r²SCAN predicts that V3N [P6_322] has an E_form of -0.77 eV/atom.

GGA-PBEsol predicts that marcasite iron disulphide [Pnnm] (remark: without LO-TO splitting) has a maximum zone-center phonon frequency (no LO-TO splitting) of 481 cm-1. Experimentally, it has a highest zone-centre phonon of 455 cm⁻¹ (Raman scattering).